Simulation summary

At the LAK level, HfTi2VSi4 in Pmm2 shows a density of states within about 0.2 eV of the Fermi level of 0.441 states/eV per atom. According to DFT (PBE), Ru3Co2Cu in Pm (-3% uniaxial strain along [010], other dimensions held) has a calculated band gap of 0.00 eV. At the DFT (PBEsol) level, Ni2GeSi in P2_1 (-1.6% biaxial strain in the (001) plane) shows a volume of 11.9 Å³/atom. According to r2SCAN meta-GGA, Zr5Sn3 in P6_3/mcm has a volume of 22.8 Å³/atom. At the AM05 level, FePd in R-3m (at 3 GPa) shows a density of states within about 0.2 eV of the Fermi level of 0.834 states/eV per atom, a mean Fermi velocity of 3.947 10⁵ m/s, a spin polarisation near the Fermi level of -66.26 % and a largest spin moment on one atom of 2.839 μB. Experimentally, FePd (CuAuI type, P4/mmm) at ambient pressure has an ordered moment of 2.85 μB (for Fe). At the DFT (PBEsol) level, Hf4Ni3P8 in P-4m2 (remark: doubtful: it includes the strain energy of another functional's geometry) shows a formation energy of -1.00 eV/atom. At the DFT (PBEsol) level, SiO2 in I41/amd (at 4 GPa) shows a static dielectric constant of 8.9. Measurements on SiO2 (amorphous) at ambient pressure find a static permittivity of 3.9 (298 K). At the DFT (PBE) level, SnZn4O5 in Imm2 shows a calculated smallest direct gap of 0.173 eV. According to PW91, rutile TaO2 in P42/mnm has a calculated band gap of 0.00 eV. When TaO2 (P42/mnm) is measured, the band gap is 0.3 eV (film, spectroscopic ellipsometry). At the PET-MAD-S 1.6 (machine-learned potential) level, Mg4PTe2Br in Pmm2 shows a shear modulus (Hill average) of 11.03 GPa and a Young's modulus (Hill average) of 29.42 GPa. At the DFT (PBE) level, Ag6SiMoO8 in R3 shows a formation energy of -1.05 eV/atom. At the vdW-DF-cx level, Mo2SSe2Te in P21/m shows a mean electron effective mass of 0.67 m_e. At the r2SCAN meta-GGA level, NbAl in Cmme (on the lattice of WAl) shows a mean distance to the nearest neighbour of 2.671 Å and a mean distance from the Nb site to its 14 nearest neighbours of 2.941 Å. At the PET-OMat-S (machine-learned potential) level, Ga2TaNbN4 in P-6m2 shows a formation energy of -0.54 eV/atom. According to DFT (PBE), BeAl2O4 in Pnma has a hole mass (harmonic mean over directions) of 1.135 m_e. At the rigid-ion Morse (force field) level, rhombohedral BaTiO3 in R3m (at 4 GPa) (remark: doubtful) shows a volume of 12.5 Å³/atom. Experiment gives BaTiO3 (R3m) at ambient pressure a volume of 12.83 Å³/atom (diffraction). At the PET-OMAD-S (machine-learned potential) level, SnGeSi in Pmm2 (+0.75% uniaxial strain along [001]) shows a volume of 25.4 Å³/atom. At the HSE06@PBE level, SnSi3C4 in P3m1 (+1% biaxial strain in the (0001) plane) shows a calculated smallest direct gap of 3.589 eV. At the DFT (PBEsol) level, TiSiO4 in F-43m shows a formation energy of -2.96 eV/atom. At the SevenNet-l3i5 (machine-learned potential) level, In2Al2AsSb3 in Pmm2 (remark: without LO-TO splitting) shows a highest zone-center phonon frequency of 290 cm-1. At the DFT (PBE) level, CoCu in R-3m shows a volume of 11.5 Å³/atom. At the DFT (PBEsol) level, TaN in I4_1md (-2% biaxial strain in the (001) plane) shows a mean electron effective mass of 0.39 m_e. At the SevenNet-0 (machine-learned potential) level, α-Sn shows a volume of 36.6 Å³/atom. When it is measured, the volume is 34.19 Å³/atom (diffraction). According to DFT (PBEsol), HfSiO4 in C2/c (on the lattice of GeSiO4) has a hole mass (harmonic mean over directions) of 1.681 m_e. According to r2SCAN meta-GGA, CdMg3S2Se2 in P3m1 (at 8 GPa) has a bulk modulus of 85 GPa. At the DFT (PBE) level, Mg2GeSiO6 in R3 (+4.5% shear strain between [11-20] and [0001]) shows a mean distance to the nearest neighbour of 1.858 Å, a shortest distance from O to its first shell of neighbours of 1.783 Å and a longest distance from O to its first shell of neighbours of 2.283 Å. At the MACE-MPA-0 (machine-learned potential) level, TaMoIr2 in P4/mmm shows a lowest optical phonon at the zone centre (negative if imaginary) of 67.40 cm⁻¹. According to SevenNet-l3i5 (machine-learned potential), Hf4TiCN4 in R3m (+0.75% uniaxial strain along [11-20]) has an energy relative to the unstrained cell of 0.607 meV/atom and a uniaxial stress, positive in tension of 2.258 GPa. At the PET-MAD-S 1.6 (machine-learned potential) level, NbW2Mo3 in C2/m shows a volume of 16.1 Å³/atom. At the LAK level, TaNbAsP in Imm2 (-1.2% biaxial strain in the (010) plane) shows a volume of 16.8 Å³/atom. At the optB88-vdW level, spinel CoCr2O4 in Fd-3m shows a largest spin moment on one atom of 2.672 μB. At the PET-MAD-S 1.6 (machine-learned potential) level, Ti4ZnGeC2 in P-6m2 (+1% biaxial strain in the (10-10) plane) shows an energy relative to the unstrained cell of 2.348 meV/atom and a mean in-plane stress, positive in tension of 2.747 GPa.